Calculated properties

According to PBE+D3(BJ), a two-dimensional (2D) nanosheet of antimony tritelluride (space group R-3m) (3-layer) has a conduction band minimum below the vacuum level of 4.3 eV.
According to PBEsol, ordered Zn0.5Cd0.5Te (space group P-4m2) has a mean atomic volume of 31 Å³ per atom.
According to BLYP, a bismuth(III) arsenate(001) slab (space group I4_1/a) (5.8 Å thick) has a VBM depth below vacuum of 7.1 eV.
When bulk Sb2Se3 (phase not stated) is measured, the smallest direct gap is 1.17 eV (polycrystal, stoichiometric). According to HSE06+D3(BJ), a two-dimensional (2D) nanosheet of rhombohedral antimony(III) selenide (3-layer) has a calculated minimum direct band gap of 0.382 eV.
When WMoS2Se2 (alloy, P63/mmc) is measured, the optical gap is 1.74 eV (nanostructure, UV-Vis absorbance). According to optB88-vdW, a sheet of WMoS2Se2 (space group Pm) (3 layers) has a calculated energy gap of 1.0 eV.
At the r²SCAN level, VTaC2 (space group R-3m) shows a mean atomic volume of 10 Å³ per atom.
According to PBE, Hf2ZrTiSi8 (space group Pm) has an electronic density of states near the Fermi level (within about 0.4 eV) of 0.251 states/eV per atom.
According to PBEsol, the neutral point defect Va_V in CsVBr3 (space group P6_3/mmc) (supercell of 30 atoms) (remark: not the ground state) has a net magnetic moment of the simulation cell (spin only) of 13 μB and a maximum atom-resolved spin moment of 2.260 μB.
At the PBEsol level, a PdSeS(010) slab (space group Pca2_1) (17.6 Å thick) shows an electron work function of 4.4 eV.
According to PET-OMat-S (machine-learned potential), ordered Au2As0.5P2.5 (space group Cm) has a mean atomic volume of 20 Å³ per atom.
At the PBEsol level, the neutral point defect Vac_Th (site 2 of 2) in ThGa (space group Pnma) (supercell of 32 atoms) shows an electronic density of states near the Fermi level (within about 0.4 eV) of 0.908 states/eV per atom.
At the r²SCAN level, a Fe3Co2(0001) slab (space group R-3m) (4.1 Å thick) shows a magnetic moment per atom of 2.4 μ_B/atom.
According to AM05, the (001) surface of HfZrO4 (space group P21) (10.5 Å film) has a VBM depth below vacuum of 3.5 eV.
At the r²SCAN level, HfNi2Sb (space group P6_3/mmc) shows a lattice constant a of 4.174 Å and a c of 8.224 Å.
According to PBEsol, ordered Sc0.5In0.5N (space group R-3m) has a static ε_r of 41.
According to PBEsol, the neutral point defect Vac_Si (next to 3 C) in CSi3 (space group P3m1) (supercell of 36 atoms) has an electronic density of states near the Fermi level (within about 0.4 eV) of 0.143 states/eV per atom.
At the LDA level, a sheet of V2MoO8 (space group Cm) (1 layer) shows an electron effective mass m* of 0.92 m₀.
According to PBE, an ordered Mg0.5Zn0.5(001) slab (space group C2/m) (9.2 Å thick) has an electronic density of states near the Fermi level (within about 0.2 eV) of 0.422 states/eV per atom.
According to r²SCAN, the (001) surface of Ta3Ge5Si (space group C2) (20.3 Å film) has an electron work function of 4.5 eV.
According to PBEsol, the point defect N_O (site 2 of 3) in GeSi2O6 (space group C2) (doped with 4.17% nitrogen) has a net magnetic moment of the simulation cell (spin only) of 1 μB and a maximum atom-resolved spin moment of 0.555 μB.
At the r²SCAN level, LaYH6O6 (space group P-6) (remark: doubtful: it includes the strain energy of another functional's geometry) shows a ΔH_mix relative to LaH3O3 (P63/m) and YH3O3 (P63/m) of 11.02 meV/atom.
According to PW91, RuNiSi4 (space group P4/mmm) (remark: doubtful: it includes the strain energy of another functional's geometry) has a ΔE_f of -0.3 eV atom⁻¹.
At the PBE level, the point defect P_S (site 4 of 4) in TaMo3S8 (space group P-6m2) (site fraction 1/24) (remark: doubtful: it includes the strain energy of another functional's geometry) shows a substitution energy of 1.7 eV.
At the PBEsol level, a GeSiN2O(010) slab (space group Cc) (11.3 Å thick) shows an avg. NN distance r_NN of 1.689 Å, a distance between the top and bottom atomic planes of the slab of 9.988 Å and a minimum distance between any two atoms of 1.620 Å.
At the MACE-MPA-0 (machine-learned potential) level, Nb2AsPO10 (space group P-4m2) shows a ΔE_f of -2.3 eV atom⁻¹.
According to revPBE, a neutral Se vacancy in a sheet of GeSe (36-atom cell) has a calculated widest DOS gap near the Fermi level E_F of 0.515 eV and a calculated E_gap (HOMO-LUMO) of 0.515 eV.
According to PBE+D3(BJ), a sheet of TaWS2Se2 (space group Cm) (2 layers) (remark: doubtful) has an electron work function of 5.8 eV.
Experimentally, LiP5 (Pna21) has a = 10.439, b = 6.584, c = 6.545 Å (diffraction, on the paper's own axes). At the PBE level, LiP5 (space group Pna2_1) shows a lattice constant a of 10.50 Å, a b-axis length of 6.695 Å, a c of 6.616 Å, a ρ_calc of 2.310 g cm⁻³, an avg. NN distance r_NN of 2.263 Å and a minimum distance between any two atoms of 2.192 Å.
According to LDA, the neutral point defect As_i in ordered In0.5Ga0.5As (space group P3m1) (supercell of 36 atoms) (remark: doubtful) has a net magnetic moment of the simulation cell (spin only) of 0.243 μB and a maximum atom-resolved spin moment of 0.076 μB.
According to r²SCAN, the point defect As_S (site 3 of 4) in Zn3Al2S6 (space group R3) (site fraction 1/18) has a calculated widest DOS gap near the Fermi level E_F of 1.346 eV and a calculated E_gap (HOMO-LUMO) of 1.116 eV.
At the PBEsol level, the neutral point defect Vac_Ge in Si2CGe (space group P3m1) (supercell of 36 atoms) shows an average outward displacement of the defect's nearest neighbors of -0.400 Å and a maximum host-atom displacement of 0.532 Å.
According to HSE06, VCr2AlO6 (space group R3) (remark: not the ground state; doubtful) has a calculated widest DOS gap near the Fermi level E_F of 3.246 eV.